First-principles data

HSE06 hybrid DFT run on TiCr3Te8 (R-3m), sheet, 2 layers finished: calculated band gap = 0.00 eV
DFT (PBEsol) run on Ba₂Ru₃O₁₀ (C2/m) finished: calculated band gap = 0.00 eV
WC run on Au3Ag2In (Pmmn) finished: calculated band gap = 0.00 eV
DFT-LDA run on ordered GeS₀.₅Se₀.₅ (Pmc2₁), nanosheet, layer count 2 finished: calculated band gap = 1.09 eV; vs measured: bulk GeS0.5Se0.5 (alloy, Pnma): band gap = 1.28 eV (optical absorption)
HSE03 run on Nb4SiBi2, (100) film, about 10 Å thick (on the ordered crystal's own axes), with Ta for the outermost Nb finished: calculated band gap = 0.00 eV
HSE06 hybrid DFT run on Y2Ag2Mg2Ga (Cm) finished: calculated band gap = 0.00 eV
HSE06+D3 run on Al₂SnI₄Br₂ (P1) finished: calculated band gap = 3.00 eV
M06-SX run on Hg5Se2Te3 (Imm2) finished: calculated band gap = 0.00 eV
HSE06 hybrid DFT run on Hf₅In (P4/mmm) finished: calculated band gap = 0.00 eV
r2SCAN meta-GGA run on FeGa2Al6, (10-10) film, about 12 Å thick (on the ordered crystal's own axes), with In for the outermost Al finished: calculated band gap = 0.00 eV
MS-B86bl run on Pt₂Pd(110) surface (I4/mmm), film 5.9 angstroms in thickness finished: calculated band gap = 0.00 eV
HISS run on ErTiGe, (001) film, about 8 Å thick, with La for the outermost Er finished: calculated band gap = 0.00 eV
HSE06 hybrid DFT run on Au₂Ag₈In(001) surface (C2/m), film 12.5 angstroms in thickness finished: calculated band gap = 0.00 eV
r2SCAN+D3(BJ) run on WMo₂Se₃Te₃ (Cm), nanosheet, 1 monolayer finished: calculated band gap = 1.37 eV
HSE06 hybrid DFT run on Au₂GaSn₂(010) surface (Cmc2₁), film 19.4 angstroms in thickness finished: calculated band gap = 0.00 eV
HSE12s+SOC run on Ca4MgIn3 (R-3m) finished: calculated band gap = 0.00 eV